Formula; Space group; System; Theory; Result; measured
NaPSe2; C2/m, monoclinic; -; DFT-r2SCAN; "lattice constant a 8.526 Å; lattice constant b 8.364 Å; lattice constant c 5.998 Å"; -
stishovite (SiO2); P42/mnm; (100) surface, 10.6 Å film; PBE0@PBE; calculated smallest direct gap 7.275 eV; bulk SiO2 (P42/mnm): optical gap 8.75 eV (single crystal, 290 K, optical absorption threshold)
Sc2SeTe2; R3m, rhombohedral; -; PBE+D3(BJ); calculated band gap 0.41 eV; -
Mg3Br4Cl2; -; sheet; DFT-PBEsol; calculated band gap 5.14 eV; -